DFT results

When Ti$_5$Mg$_2$ in C2/m is calculated with DFT (PBEsol), the energy of formation is 0.17 eV per atom.

We ran TPSS on Zr$_2$Pt$_6$B in Fm$\bar{3}$m and found that its density of states within about 0.2 eV of the Fermi level is 1.126 states/eV per atom.

We ran DFT (r2SCAN) on HfGa2-type TiAl$_2$ (+1% biaxial strain in the (001) plane) and found that its strain normal to the (001) plane is -0.563 %.

We ran DFT (r2SCAN) on Mo$_2$IrCo in P4/mmm and found that its energy of formation is -0.08 eV per atom.

We ran PBE0 on Sn3SiS4Se4 in P2/m (-0.75% biaxial strain in the (100) plane) and found that its calculated smallest direct gap is 2.452 eV.

We ran r2SCAN+D3(BJ) on anorpiment (As$_2$S$_3$) (at 2 GPa) and found that its volume is 22.5 Å³ per atom. When As2S3 (P-1) at ambient pressure is measured, the volume is 24.42 Å³/atom (diffraction).

We ran DFT (r2SCAN) on ZnSiO$_3$ in Ibam (+1% uniaxial strain along [001]) and found that its lattice constant a is 9.348 Å, its lattice constant b is 10.77 Å, its lattice constant c is 5.530 Å, its density is 3.374 g/cm³, its mean distance to the nearest neighbour is 1.685 Å and its shortest distance from Si to its first shell of neighbours is 1.618 Å. Experimentally, unstrained ZnSiO3 (amorphous) has a density of 3.86 g/cm³ (glass).

When Y$_3$PdAg$_2$ in P4/mmm is calculated with DFT (PBEsol), the energy of formation is -0.51 eV per atom.

We ran DFT (PBEsol) on a nanosheet of Ge$_2$SeTe (+3% uniaxial strain along a shortest lattice vector) and found that its lattice constant a is 4.177 Å, its lattice constant b is 4.123 Å, its mean distance to the nearest neighbour is 2.598 Å, its height between the outermost atoms is 2.835 Å, its shortest distance from Te to its first shell of neighbours is 2.709 Å and its longest distance from Te to its first shell of neighbours is 2.855 Å.

When TaCoSi in P-42m is calculated with DFT-LDA (remark: doubtful: it includes the strain energy of another functional's geometry), the energy of formation is -0.37 eV per atom.

We ran HSE12s on HfZr$_2$Pt$_2$NiAl$_3$ in Cm and found that its calculated band gap is 0.00 eV.

We ran DFT (PBEsol) on Sc$_7$BiO$_4$Se$_8$ in I4mm (on the lattice of Sc7BiO4S8) (remark: doubtful: the average over energy may be far from the value at the Fermi level itself, and can even change the other way) and found that its density of states within about 0.4 eV of the Fermi level is 0.231 states/eV per atom.

We ran DFT (PBEsol) on VNi7Ge2 in I4/mmm (at 2 GPa) and found that its density of states within about 0.2 eV of the Fermi level is 0.438 states/eV per atom.

When Ba$_2$PBr in R$\bar{3}$m is calculated with SevenNet-l3i5 (machine-learned potential) (remark: without LO-TO splitting), the top optical phonon is 196 cm⁻¹.

We ran DFT (r2SCAN) on CaCu$_2$Te$_2$ in P$\bar{3}$m1 and found that its energy of formation is -0.73 eV per atom.

We ran DFT (PBEsol) on KHSO$_3$ in P$\bar{1}$ and found that its energy of formation is -1.52 eV per atom.

We ran v2-sregTM on In3Al4P4Bi3 in R3m and found that its density of states within about 0.4 eV of the Fermi level is 0.282 states/eV per atom.

We ran PET-OMat-S (machine-learned potential) on TiVO$_3$ in Pm$\bar{3}$m (remark: not the ground state) and found that its lowest optical phonon at the zone centre (negative if imaginary) is -196.3 cm⁻¹.

When Ir4Rh2NiAl7 in C2/m is calculated with DFT (r2SCAN), the density is 10.99 g/cm³, the mean distance to the nearest neighbour is 2.556 Å, the lattice constant a is 12.54 Å, the lattice constant b is 4.227 Å, the lattice constant c is 8.959 Å and the β of the conventional cell is 128.9 °.

When Li$_6$Cu$_2$In in Immm is calculated with hybrid DFT (HSE06), the calculated band gap is 0.00 eV.

We ran DFT (PBEsol) on WMo$_2$ in P$\bar{1}$ (at 15 GPa) and found that its density of states within about 0.2 eV of the Fermi level is 0.563 states/eV per atom.

We ran HSE06+D3(BJ) on VPtS$_2$Se$_2$ in Pm and found that its largest spin moment on one atom is 1.608 μB.

When UBi2O6 in P-3m1 (+2% biaxial strain in the (0001) plane) is calculated with HISS, the calculated smallest direct gap is 3.772 eV and the hole mass (harmonic mean over directions) is 1.462 m_e.

We ran DFT-LDA on Mg$_2$PbO$_4$ in C2/m and found that its volume is 11.9 Å³ per atom.

When B$_3$Al$_4$As$_6$Bi in Imm2 is calculated with HLE17, the calculated band gap is 0.00 eV.

When TiAg in Pm$\bar{3}$m is calculated with r2SCAN+SOC (remark: doubtful), the net moment is 0.63 μB per atom.

When Tl$_2$SCl$_4$Br$_2$ in I4/mmm is calculated with DFT (r2SCAN), the volume is 27.4 Å³ per atom.

When Sc$_3$AlTe$_6$ in R$\bar{3}$ is calculated with HSEsol, the calculated band gap is 0.73 eV.

When Si$_3$Se$_4$ in C2/m is calculated with PET-OMAD-S (machine-learned potential), the energy of formation is -0.15 eV per atom.

When Sc$_4$BiS$_3$ in I4/mmm is calculated with SOGGA (remark: doubtful: it includes the strain energy of another functional's geometry), the energy of formation is -1.50 eV per atom.

When double perovskite La$_2$FeCoO$_6$ in R$\bar{3}$ is calculated with BLYP, the calculated band gap is 0.30 eV.

We ran DFT (r2SCAN) on Bi$_3$RuAl$_2$O$_9$ in P$\bar{3}$m1 and found that its energy of formation is -1.72 eV per atom.